How well do first-principles methods describe Sr2Pd2Al (Fdd2)?

### Volume
| source | value | notes |
|---|---|---|
| DFT-PBE | 25.12 Å³/atom | calculated |
| DFT-r2SCAN | 24.67 Å³/atom | calculated |
| PET-OMAD-S (machine-learned potential) | 23.75 Å³/atom | calculated |
| DFT-PBEsol | 23.93 Å³/atom | calculated |
| rev-vdW-DF2 | 24.63 Å³/atom | calculated |
| PET-OMat-S (machine-learned potential) | 25.15 Å³/atom | calculated |
| measured | 24.52 Å³/atom | 293 K, diffraction |